Calculated properties

Ba2TlTaO6 in Fm-3m was studied in HSE06, where its atomic volume equals 14.9 Å^3/atom.

Measurements on Cs (Im-3m) find a volume of 110.45 Å³/atom (5 K, diffraction). cesium in R-3m was studied in PET-OMAD-S (machine-learned potential), where its atomic volume equals 114.1 Å^3/atom.

Within EAM (force field), NiCu4 in I4/m (-1.2% biaxial strain in the (001) plane) is found to have an atomic volume of 11.7 Å^3/atom.

Within MACE-MPA-0 (machine-learned potential), CaCdOSe in P63mc is found to have an atomic volume of 21.4 Å^3/atom.